With DFT (LDA), we obtain for Ga4PSb3 (Cm) (-2.4% biaxial strain in the (001) plane) a mean density of states in a window of roughly ±0.2 eV centred on E_F of 0.034 states/eV per atom.
When unstrained NiSi (Pnma) is measured, the volume is 12.15 Å³/atom (diffraction). With BEEF-vdW, we obtain for MnP-type NiSi (-3% axial strain in the [001] direction) an atomic volume of 12.2 Å³/atom.
With DFT-HSE06, we obtain for MgHfSe3 (R-3) a calculated smallest direct gap of 2.558 eV.
Calculations on cubic Ba2SrWO6 (Fm-3m, #225) with PET-OMat-S (machine-learned potential) (remark: without LO-TO splitting) yield a highest optical phonon frequency at Γ of 807 cm-1.
With DFT-PBEsol, we obtain for tetragonal AuNi2Zn (I-4m2, #119) a formation enthalpy of -0.11 eV per atom.
With PET-OMat-S (machine-learned potential), we obtain for orthorhombic SnPb3SSe3 (Pmm2, #25) an atomic volume of 29.1 Å³/atom.
Calculations on rock-salt BaO (-1.2% equibiaxial strain in (001)) with optB88-vdW yield a ΔE vs. the undeformed cell of 3.219 meV per atom and a direction-averaged in-plane stress σ_ip (positive for tension) of -2.005 GPa.
Calculations on orthorhombic ordered RbLi2P0.5Sb0.5 (Pmm2, #25) with DFT-HSE06 (remark: without LO-TO splitting) yield a highest optical phonon frequency at Γ of 457 cm-1.
Calculations on monoclinic In6PSb2As3 (C2, #5) with DFT-r2SCAN yield a mean As–neighbor distance (4 nearest neighbors) of 2.658 Å and a mean Sb–neighbor distance (4 nearest neighbors) of 2.801 Å.
Calculations on cubic Li6PO5I (F-43m, #216) with SevenNet-l3i5 (machine-learned potential) yield an atomic volume of 12.0 Å³/atom.
With HSEsol, we obtain for orthorhombic CrAu5 (Cmmm, #65) (-0.75% equibiaxial strain in (001)) a calculated E_g of 0.00 eV.
With DFT-PBEsol, we obtain for hexagonal RbKNaP (P63mc, #186) an a-axis length of 5.221 Å, a c of 10.65 Å, a calculated density of 2.358 g/cm3 and an avg. NN distance r_NN of 3.234 Å.
Calculations on hexagonal HfTiSi (P-62m, #189) with PBEsol+DMFT yield a maximum dynamically screened moment of a d shell in the paramagnetic state of 0.069 μ_B, a largest instantaneous d-shell magnetic moment of 1.627 μ_B and a quasiparticle mass enhancement 1/Z of 1.099.
In experiments on Cu3SbS4 (I-42m), the highest zone-centre phonon is 344 cm⁻¹ (film, Raman). Calculations on famatinite Cu3SbS4 (I-42m) with DFT-PBEsol (remark: without LO-TO splitting) yield a highest optical phonon frequency at Γ of 306 cm-1.
Calculations on orthorhombic GeS2 (Fdd2, #43) (+0.8% axial strain in the [010] direction) with DFT-r2SCAN yield a ΔE vs. the undeformed cell of 0.345 meV per atom and a uniaxial stress (+ tensile, − compressive) of 0.456 GPa.
Calculations on rhombohedral Ca2Pt3Rh (R-3m, #166) with mBEEF yield a mean density of states in a window of roughly ±0.2 eV centred on E_F of 0.381 states/eV per atom.
With DFT (LDA), we obtain for rhombohedral Ge4C (R3m, #160) a calculated E_g of 0.00 eV.
Calculations on Ag4CuAu3Bi4 (I-42m) with MACE-MPA-0 (machine-learned potential) (remark: without LO-TO splitting) yield a highest optical phonon frequency at Γ of 124 cm-1.
With DFT-r2SCAN, we obtain for ErAu5 (F-43m) a magnetic moment per atom of 0.44 Bohr magnetons per atom.
Calculations on KAgZn3O4 (Cm) (+2.4% biaxial strain in the (010) plane, other dimensions held) with DFT-PBEsol (remark: without LO-TO splitting) yield a highest optical phonon frequency at Γ of 546 cm-1.
Calculations on CoNiHg2 (P4/mmm) with MACE-MPA-0 (machine-learned potential) yield a highest zone-center phonon frequency of the computed cell of 167.3 cm-1.
With GW (G0W0 from r2SCAN), we obtain for MgCdHgZnSe4 (Pm) a calculated smallest direct gap of 1.661 eV.
Calculations on monoclinic Sr2PbGe3Sb3As (Cm, #8) with DFT-r2SCAN yield a mean Ge–neighbor distance (6 nearest neighbors) of 3.082 Å and a mean Pb–neighbor distance (6 nearest neighbors) of 3.111 Å.
With DFT-r2SCAN, we obtain for tetragonal CoPt5Fe2 (I4/mmm, #139) a calculated density of 16.72 g/cm3, an avg. NN distance r_NN of 2.714 Å, an a-axis length of 5.463 Å, a c of 7.627 Å and a mean bond length between the Co site and its 12 nearest neighbours of 2.720 Å.